Computed values

We ran PBEsol on a (0001)-oriented film of Ir3Rh (about 11 Å thick, with copper in place of the outermost iridium) and found that its density of electronic states g(E) within roughly 0.2 eV on either side of the Fermi level is 1.148 states/eV per atom.
When a strontium-on-calcium substitution in BaCaLa2Rh (space group P2/m, #10) (1 of 6 replaced) is calculated with HSE06, the energy of substitution is 0.23 eV.
When a neutral magnesium-site vacancy (next to 1 Al, 10 Mg and 1 Sn) in Mg14AlSn (space group P312, #149) (supercell of 48 atoms) is calculated with r2SCAN, the density of electronic states g(E) within roughly 0.4 eV on either side of the Fermi level is 0.415 states/eV per atom.
We ran LDA on a (110) film of CaPdBi (about 7 Å thick) (remark: doubtful) and found that its density of electronic states g(E) within roughly 0.2 eV on either side of the Fermi level is 0.736 states/eV per atom.
When a (10-10)-oriented Mn6Ge2P surface (space group P-62m, #189) (d_slab = 21.9 Å) is calculated with HSE06, the density of electronic states g(E) within roughly 0.2 eV on either side of the Fermi level is 0.416 states/eV per atom, the near-EF spin polarization is -21.56 % and the max. atomic spin moment ms is 4.018 Bohr magnetons.
When a neutral antimony-on-gallium antisite defect in GaBAsSb (space group Pmm2, #25) (supercell of 32 atoms) is calculated with r2SCAN, the mean radial displacement of the defect's first coordination shell (positive outward) is 0.242 Å and the largest atomic shift in the host crystal is 0.331 Å.
We ran LDA on a gallium-on-cadmium substitution in cadmium fluoride (CdF2) (space group P42/mnm, #136) (1 of 8 replaced) (remark: doubtful: it includes the strain energy of another functional's geometry) and found that its energy of substitution is -0.71 eV.
When a (101)-oriented VMo2B2 surface (space group P4/mbm, #127) (d_slab = 5.5 Å) is calculated with r2SCAN+SOC, the WF is 3.97 eV.
We ran r2SCAN on S substituting for Se in Ga3AlSeTe5 (space group Cm) (1 in 5) and found that its unit-cell parameter a is 13.79 Å, its b-axis length is 4.167 Å, its lattice constant c is 12.13 Å, its mean distance between the dopant and its 2 nearest neighbours is 2.237 Å and its ΔV_atom/V_atom is -0.270 %.
When the (110) surface of Mg3ZrAu2 (space group Pmc21) (12.1 Å film) is calculated with HSE06, the density of electronic states g(E) within roughly 0.2 eV on either side of the Fermi level is 0.427 states/eV per atom.
When a (110)-oriented Ti5S4 surface (space group I4/m, #87) (d_slab = 19.7 Å) is calculated with r2SCAN, the mean distance to the closest neighbouring atom is 2.463 Å, the extent of the slab's atomic coordinates along the surface normal is 17.54 Å and the shortest interatomic contact is 2.438 Å.
When Sb substituting for Bi in BaInBi4 (space group F-43m) (6.25% Sb) is calculated with r2SCAN (remark: doubtful: the cells may differ in a second way, such as a distortion that only some of them made, so their differences needn't come from the stated change), the density of electronic states g(E) within roughly 0.4 eV on either side of the Fermi level is 0.447 states/eV per atom.
We ran r2SCAN+rVV10 on YNi4ZnSn2 (space group R-3m, #166) and found that its density of electronic states g(E) within roughly 0.2 eV on either side of the Fermi level is 0.544 states/eV per atom.
When D024 TiPd3 is calculated with optB86b-vdW, the density of electronic states g(E) within roughly 0.4 eV on either side of the Fermi level is 0.531 states/eV per atom.
When Hf2TiMoC2N2 (space group C2, #5) is calculated with PBEsol, the cell volume per atom is 10.9 Å³/atom.
We ran r2SCAN on a germanium-on-gold substitution in Nb3Au (space group Pm-3n, #223) (1 of 8 replaced) and found that its density of electronic states g(E) within roughly 0.4 eV on either side of the Fermi level is 1.084 states/eV per atom.
We ran MACE-MPA-0 (machine-learned potential) on a neutral carbon-on-nitrogen antisite defect in CrTiCN (space group P-1, #2) (32-atom cell, chemical potentials of the pure elements) (remark: doubtful) and found that its ΔEf is 1.35 eV.
We ran SOGGA on Bi substituting for Si (site 4 of 4) in Ti4RuNi3Si4 (space group Pm) (1 in 8) (remark: doubtful: it includes the strain energy of another functional's geometry) and found that its energy of substitution is 2.59 eV.
When a neutral arsenic-site vacancy in rock-salt tin arsenide (supercell of 32 atoms) is calculated with r2SCAN, the density of electronic states g(E) within roughly 0.4 eV on either side of the Fermi level is 0.388 states/eV per atom.
When a (110)-oriented CaY2Se4 surface (space group Imma, #74) (d_slab = 5.8 Å) is calculated with HSE06, the calculated band gap is 3.02 eV.
We ran PBEsol on Mg2CeSi2 (space group P4/mmm, #123) and found that its cell volume per atom is 20.1 Å³/atom. Experimentally, it has a volume of 20.83 Å³/atom (diffraction).
We ran HSE06 on a (11-20)-oriented CaCuZnAl surface (space group R3m, #160) (d_slab = 6.4 Å) and found that its density of electronic states g(E) within roughly 0.2 eV on either side of the Fermi level is 0.450 states/eV per atom.
We ran r2SCAN on a neutral tellurium-site vacancy (next to 1 Cd and 3 Zn) in Cd4Zn4S5Te3 (space group P3m1, #156) (48-atom cell, chemical potentials of the pure elements) and found that its ΔEf is 3.09 eV.
We ran HSE06 on a neutral niobium-site vacancy in VTa2NbC4 (space group I-4m2, #119) (32-atom cell, chemical potentials of the pure elements) (remark: doubtful: it includes the strain energy of another functional's geometry) and found that its ΔEf is 4.98 eV.